filled skutterudite LaFe4Sb12: calculated and measured properties

Band gap
- calculated, TPSS: 0.00 eV
- calculated, optB86b-vdW: 0.00 eV
- calculated, PW91: 0.00 eV
- calculated, DFT (r2SCAN): 0.00 eV
- calculated, DFT-PBE: 0.00 eV
- calculated, DFT-PBEsol: 0.00 eV
- expt.: 0 eV (a metal, no gap)

Shear modulus
- calculated, revPBE+D3: 64.8 GPa
- calculated, DFT-PBEsol: 62.2 GPa
- calculated, RPBE: 54.4 GPa
- calculated, BLYP: 48.1 GPa
- calculated, vdW-DF3-opt2: 58.7 GPa
- calculated, AM05: 61.6 GPa
- calculated, DFT (LDA): 64.1 GPa
- calculated, DFT (r2SCAN): 63 GPa
- calculated, DFT-PBE: 57.1 GPa
- calculated, BEEF-vdW: 55 GPa
- calculated, rev-vdW-DF2: 58.2 GPa
- calculated, optB88-vdW: 56.3 GPa
- calculated, r²SCAN+rVV10: 66.5 GPa
- calculated, rVV10: 53.4 GPa
- expt.: 57 GPa (skutterudite, 298 K, 99% dense)

Young's modulus
- calculated, DFT (LDA): 160 GPa
- calculated, rev-vdW-DF2: 144 GPa
- calculated, revPBE+D3: 160 GPa
- calculated, optB88-vdW: 138 GPa
- calculated, PBE+D3: 154 GPa
- calculated, r²SCAN+rVV10: 156 GPa
- calculated, r²SCAN+D3: 161 GPa
- calculated, optB86b-vdW: 146 GPa
- calculated, DFT (r2SCAN): 146 GPa
- calculated, r²SCAN+D4: 155 GPa
- calculated, AM05: 153 GPa
- calculated, DFT-PBEsol: 155 GPa
- calculated, DFT-PBE: 141 GPa
- calculated, RPBE: 133 GPa
- expt.: 141 GPa (ultrasound and nanoindentation)

Transverse speed of sound
- calculated, DFT (LDA): 2.77 km/s
- calculated, revPBE: 2.68 km/s
- calculated, revPBE+D3: 2.8 km/s
- calculated, BEEF-vdW: 2.68 km/s
- calculated, rev-vdW-DF2: 2.71 km/s
- calculated, optB86b-vdW: 2.73 km/s
- calculated, DFT (r2SCAN): 2.83 km/s
- calculated, r²SCAN+D4: 2.89 km/s
- calculated, rVV10: 2.66 km/s
- calculated, DFT-PBE: 2.7 km/s
- calculated, RPBE: 2.67 km/s
- calculated, r²SCAN+D3: 2.9 km/s
- calculated, DFT-PBEsol: 2.76 km/s
- calculated, BLYP: 2.57 km/s
- expt.: 2.71 km/s (skutterudite, 298 K, 99% dense)

Lattice constant a
- calculated, BLYP: 9.41 Å
- calculated, vdW-DF-cx: 9.082 Å
- calculated, DFT (r2SCAN): 9.173 Å
- calculated, DFT-PBEsol: 9.053 Å
- calculated, MS2: 9.1 Å
- calculated, r²SCAN+D4: 9.131 Å
- calculated, hybrid DFT (HSE06): 9.257 Å
- calculated, DFT-PBE: 9.189 Å
- calculated, r²SCAN+D3: 9.108 Å
- calculated, r²SCAN0: 9.306 Å
- calculated, DFT (LDA): 8.981 Å
- calculated, optB88-vdW: 9.207 Å
- calculated, revPBE: 9.241 Å
- calculated, PBE0: 9.237 Å
- expt.: 9.139 Å

Bulk modulus
- calculated, PBE+D3: 97.6 GPa
- calculated, rVV10: 80.5 GPa
- calculated, r²SCANh: 64.5 GPa
- calculated, RPBE: 80.2 GPa
- calculated, revPBE+D3: 102 GPa
- calculated, BEEF-vdW: 77.9 GPa
- calculated, revPBE: 82.3 GPa
- calculated, r²SCAN+D3: 85.6 GPa
- calculated, DFT (r2SCAN): 73 GPa
- calculated, DFT (LDA): 107 GPa
- calculated, DFT-PBE: 87.2 GPa
- calculated, PBE0: 65.1 GPa
- calculated, optB88-vdW: 85.8 GPa
- calculated, DFT-PBEsol: 99.9 GPa
- expt.: 89 GPa (skutterudite, 298 K, 99% dense)
- expt.: 88.9 GPa (polycrystal, experimental value quoted from Recknagel et al.)

Debye temperature
- calculated, DFT (r2SCAN): 325 K
- calculated, BEEF-vdW: 307 K
- calculated, DFT (LDA): 327 K
- calculated, r²SCAN+D3: 337 K
- calculated, rVV10: 304 K
- calculated, DFT-PBEsol: 324 K
- calculated, PBE+D3: 324 K
- calculated, revPBE+D3: 329 K
- calculated, AM05: 322 K
- calculated, r²SCAN+D4: 334 K
- calculated, RPBE: 306 K
- calculated, DFT-PBE: 313 K
- calculated, vdW-DF3-opt2: 316 K
- calculated, optB88-vdW: 311 K
- expt.: 314 K (polycrystal, calorimetric, relaxation calorimetry)
- expt.: 305 K
- expt.: 315 K (skutterudite, 298 K, from elastic constants, 99% dense)
- expt.: 331 K (filled skutterudite, 298 K, diffraction, framework atoms (Fe, Sb) only, Debye model applied to room-temperature Uiso, atomic displacement parameters)

Longitudinal speed of sound
- calculated, AM05: 4.68 km/s
- calculated, DFT (r2SCAN): 4.46 km/s
- calculated, r²SCAN+D3: 4.68 km/s
- calculated, DFT-PBE: 4.58 km/s
- calculated, revPBE+D3: 4.77 km/s
- calculated, BEEF-vdW: 4.45 km/s
- calculated, r²SCAN+D4: 4.58 km/s
- calculated, DFT-PBEsol: 4.73 km/s
- calculated, RPBE: 4.48 km/s
- calculated, optB86b-vdW: 4.64 km/s
- calculated, optB88-vdW: 4.55 km/s
- calculated, DFT (LDA): 4.79 km/s
- calculated, revPBE: 4.51 km/s
- calculated, PBE+D3: 4.72 km/s
- expt.: 4.6 km/s (skutterudite, 298 K, 99% dense)

Poisson's ratio
- calculated, rVV10: 0.228
- calculated, DFT (r2SCAN): 0.16
- calculated, DFT-PBEsol: 0.242
- calculated, r²SCAN+D3: 0.187
- calculated, AM05: 0.239
- calculated, r²SCAN+D4: 0.169
- calculated, RPBE: 0.223
- calculated, BEEF-vdW: 0.214
- calculated, DFT-PBE: 0.231
- calculated, PBE+D3: 0.237
- calculated, revPBE+D3: 0.238
- calculated, revPBE: 0.226
- calculated, rev-vdW-DF2: 0.234
- calculated, DFT (LDA): 0.25
- expt.: 0.23 (skutterudite, 298 K, 99% dense)